Calculated properties

Task: estimate the PET-OMAD-S (machine-learned potential) result for In2SbAs [P-4m2] (+1% biaxial strain in the (001) plane).
Answer: cell volume per atom 31.6 A^3/atom

Task: estimate the PET-OMat-S (machine-learned potential) result for TiNiGe2Si2 [C2] (at 5 GPa).
Answer: cell volume per atom 14.0 A^3/atom

Task: estimate the DFT (LDA) result for CoPd2Ni [P3m1].
Answer: cell volume per atom 12.3 A^3/atom

Q: What does DFT (PBE) give for Si4GeC3 [P-43m] (-3% biaxial strain in the (001) plane)?
A: The cell volume per atom is 12.4 A^3/atom.

Q: What does DFT (PBE) give for Au3In2 [P-3m1]?
A: The cell volume per atom is 22.0 A^3/atom.

Q: What does SevenNet-l3i5 (machine-learned potential) give for Li2VNbO6 [R-3]?
A: The cell volume per atom is 10.3 A^3/atom.

Q: What does PET-OMat-S (machine-learned potential) give for Y2Sc3AlN6 [P3m1] (+1.5% biaxial strain in the (0001) plane)?
A: The cell volume per atom is 12.3 A^3/atom.

Task: estimate the DFT (PBE) result for V3InO6 [R3] (spins alternating (10-10) planes).
Answer: cell volume per atom 23.1 A^3/atom

Q: What does PET-OMat-S (machine-learned potential) give for TaNb [P21/m]?
A: The cell volume per atom is 18.3 A^3/atom.

Task: estimate the MACE-MPA-0 (machine-learned potential) result for TaNb4N5 [P-6m2] (+2.4% biaxial strain in the (11-20) plane).
Answer: cell volume per atom 11.2 A^3/atom

Task: estimate the DFT (PBE) result for anatase TiO2 [I41/amd] (-1.5% biaxial strain in the (001) plane).
Answer: cell volume per atom 11.6 A^3/atom
Measurements on unstrained TiO2 (I41/amd) find a volume of 11.37 Å³/atom (298 K, diffraction).

Task: estimate the PET-OMat-S (machine-learned potential) result for Li4ZrTiSi2O10 [P4mm].
Answer: cell volume per atom 10.8 A^3/atom

Q: What does LAK give for LiInTe2 [P3m1] (+1.5% biaxial strain in the (0001) plane)?
A: The cell volume per atom is 35.6 A^3/atom.

Task: estimate the DFT (PBE) result for Sc6YN7 [Immm].
Answer: cell volume per atom 12.0 A^3/atom

Q: What does DFT (PBE) give for β-quartz SiO2?
A: The cell volume per atom is 14.0 A^3/atom.
In the lab, it shows a volume of 13.23 Å³/atom (diffraction).

Task: estimate the DFT (r2SCAN) result for CoNiAu2Sn4 [C2/m] (-1.5% biaxial strain in the (001) plane).
Answer: cell volume per atom 19.2 A^3/atom

Q: What does DFT (PBE) give for AgTaS3 [R3c]?
A: The cell volume per atom is 20.7 A^3/atom.
Experimentally, AgTaS3 (Cmc21) has a volume of 18.39 Å³/atom (diffraction).

Task: estimate the PET-OMAD-S (machine-learned potential) result for Cs2AgBiBr6 [P4/mmm] (+3% uniaxial strain along [100]).
Answer: cell volume per atom 36.8 A^3/atom

Task: estimate the PET-OMat-S (machine-learned potential) result for Ge2Si3C3Sn2 [R3m] (+1% biaxial strain in the (0001) plane).
Answer: cell volume per atom 17.4 A^3/atom

Task: estimate the DFT (PBE) result for IrCoNi2Si4 [Pm] (-2.4% biaxial strain in the (001) plane).
Answer: cell volume per atom 12.4 A^3/atom

Task: estimate the PET-OMat-S (machine-learned potential) result for Ti2NbVO8 [Pmmm].
Answer: cell volume per atom 11.1 A^3/atom

Q: What does DFT (r2SCAN) give for YIr5 [P6/mmm]?
A: The cell volume per atom is 17.2 A^3/atom.

Q: What does MACE-MPA-0 (machine-learned potential) give for KLaZr2O6 [Pmm2] (at 2 GPa)?
A: The cell volume per atom is 14.5 A^3/atom.

Task: estimate the DFT (PBE) result for PtPdCo2Ge4 [Pm].
Answer: cell volume per atom 15.0 A^3/atom

Task: estimate the SevenNet-0 (machine-learned potential) result for PrRu3B2 [P6/mmm] (-3% biaxial strain in the (0001) plane).
Answer: cell volume per atom 13.3 A^3/atom
In the lab, unstrained PrRu3B2 (P6/mmm) shows a volume of 13.32 Å³/atom (diffraction).

Task: estimate the PET-MAD-S 1.6 (machine-learned potential) result for MgAlSe2I [P2/m].
Answer: cell volume per atom 27.7 A^3/atom

Q: What does GFN1-xTB (tight binding) give for Ge3Si [P-6m2] (-1.5% uniaxial strain along [0001])?
A: The cell volume per atom is 23.5 A^3/atom.

Task: estimate the DFT (PBEsol) result for InGa3O6 [Cm] (at 6 GPa).
Answer: cell volume per atom 10.6 A^3/atom

Q: What does PW91 give for Mg2CdZnO4 [P4/mmm]?
A: The cell volume per atom is 11.1 A^3/atom.

Q: What does DFT (LDA) give for NbReS4 [P-6m2]?
A: The cell volume per atom is 17.3 A^3/atom.

Task: estimate the DFT (r2SCAN) result for BaPd2Ge2 [I4/mmm] (at 8 GPa).
Answer: cell volume per atom 19.8 A^3/atom

Q: What does PBE+D3(BJ) give for W2Mo2S7Se [P3m1]?
A: The cell volume per atom is 17.6 A^3/atom.